Calculated properties

Q: What does MACE-MPA-0 (machine-learned potential) give for K2NaFeF6 in Fm-3m (remark: without LO-TO splitting)?
A: The ω_max(Γ) is 474 cm⁻¹.

Task: estimate the PET-MAD-S 1.6 (machine-learned potential) result for NbW2Mo3 in C2/m (remark: without LO-TO splitting).
Answer: ω_max(Γ) 234 cm⁻¹

Q: What does MACE-MPA-0 (machine-learned potential) give for Ag₈O₃S in P4̄2m (remark: doubtful: it relaxed to a cell whose proportions differ from the given one's by over 8%; without LO-TO splitting)?
A: The ω_max(Γ) is 475 cm⁻¹.

Task: estimate the PBEsol result for ε-cobalt monosilicide (-4.5% biaxial strain in the (001) plane) (remark: without LO-TO splitting).
Answer: ω_max(Γ) 508 cm⁻¹
Experiment gives unstrained CoSi (B20 cubic, P213) a highest zone-centre phonon of 423.4 cm⁻¹ (single crystal, 40 K, inelastic neutron scattering).